Simulation summary

Y2BiSbO7 in Imma by DFT-PBE → cell volume per atom 14.1 Å^3/atom
AlAuGa in F$\bar{4}$3m by DFT-PBE → cell volume per atom 18.9 Å^3/atom
AlN$_{6}$Sc$_{5}$ in P2/m, [001] axis strained uniaxially by -3% by DFT-PBEsol → cell volume per atom 10.6 Å^3/atom
N$_{2}$RuZr in P$\bar{3}$m1 by DFT-PBE → cell volume per atom 11.2 Å^3/atom
CN$_{4}$Zr$_{5}$ in C2/m, (100) biaxial strain, ε = +1.6% by PET-OMat-S (machine-learned potential) → strain energy 8.792 meV/atom, direction-averaged in-plane stress σ$_{ip}$ (positive for tension) 7.020 GPa
wurtzite SiGe in P63mc, +2.4% uniaxial strain along [11-20], other dimensions held by DFT-PBEsol → lowest optical phonon frequency at Γ (imaginary shown as negative) 65.07 cm-1
CdMgTe$_{4}$Zn$_{2}$ in Pm by DFT-PBE → electron effective mass m* 0.10 m_e
FeNaO$_{2}$ in C2/m, (001) biaxial strain, ε = +2% by DFT-HSE06 → maximum local spin moment 4.195 Bohr magnetons [measured: unstrained FeNaO2 (β, Pna21): ordered moment = 4.2 μB (for Fe, 290 K)]
corundum-type In$_{2}$O$_{3}$, (0001) biaxial strain, ε = -1.5% by DFT-PBE → electron effective mass m* 0.16 m_e [measured: unstrained In2O3 (Ia-3): electron mass = 0.3 m_e (density-of-states)]
α-Sn, (001) biaxial strain, ε = -0.75% by r2SCAN+SOC → mean density of states in a window of roughly ±0.2 eV centred on E$_{F}$ 0.039 states/eV per atom
MgO$_{6}$Sr$_{2}$W in Fm$\bar{3}$m by HSEsol → calculated minimum direct band gap 4.184 eV [measured: MgO6Sr2W (I4/m): band gap = 3.6 eV (powder, diffuse reflectance)]
Hf$_{2}$S$_{2}$SeTe, two-dimensional crystal, ε$_{biax}$ = +1.5% in plane by PET-MAD-S 1.6+D3(BJ) (machine-learned potential) → strain energy 4.194 meV/atom, average in-plane stress (tensile positive) 1.069 N/m
MnCo4Ni3 in P-4m2 by PET-OMat-S (machine-learned potential) → cell volume per atom 11.1 Å^3/atom
InS$_{3}$Zr$_{2}$ in P$\bar{3}$m1, external pressure of 1 GPa by DFT-PBE → mean density of states in a window of roughly ±0.2 eV centred on E$_{F}$ 0.469 states/eV per atom
MgSeSnTe in P4/mmm, [110] axis strained uniaxially by +1.5% by DFT-PBE → average transverse strain -0.233 %
LaO$_{3}$Y in P3m1, [0001] axis strained uniaxially by +1% by DFT-PBEsol → average transverse strain -0.253 %
Ba$_{2}$O$_{6}$ScTa in P4/mmm, +1.5% strain along the [100] axis, no transverse cell relaxation by DFT-PBEsol (remark: doubtful) → ⟨ε$_{∞}$⟩ 5.160, static refractive index n(0) averaged over directions 2.272
O$_{6}$Pb$_{2}$SnZr in Cm by HSE06@PBE → calculated minimum direct band gap 3.675 eV
EuGe$_{2}$Rh$_{3}$ in Imma by PBE+U → formation energy -0.71 eV atom⁻¹
RuCo3Si8 in R-3m by DFT-r2SCAN → a-axis lattice constant 3.755 Å, unit cell dimension c 38.53 Å, mass density 5.321 g/cm3, mean nearest-neighbour distance 2.290 Å, d$_{min}$(Co–first shell) 2.234 Å, longest Co bond length in the first coordination shell 2.314 Å
MnNi$_{6}$Pt$_{5}$ in P4/mmm, (001) biaxial strain, ε = -2% by DFT-r2SCAN → magnetic moment per atom 0.87 Bohr magnetons per atom
4H-CSi, +3% biaxial strain parallel to (0001), zero out-of-plane strain by HSE06@PBE → calculated minimum direct band gap 4.262 eV [measured: unstrained CSi (cubic, F-43m): smallest direct gap = 6.0 eV (300 K)]
Cl$_{2}$Cr in Pnn2, (001) biaxial strain, ε = -2.4% by DFT-PBE → m$_{h}$* (harmonic average over directions) 4.913 m_e, maximum local spin moment 3.558 Bohr magnetons [measured: unstrained Cl2Cr (distorted rutile, Pnnm): ordered moment = 3.86 μB (for Cr)]
LiS$_{2}$Sb in P4/mmm by WC → formation energy -0.70 eV atom⁻¹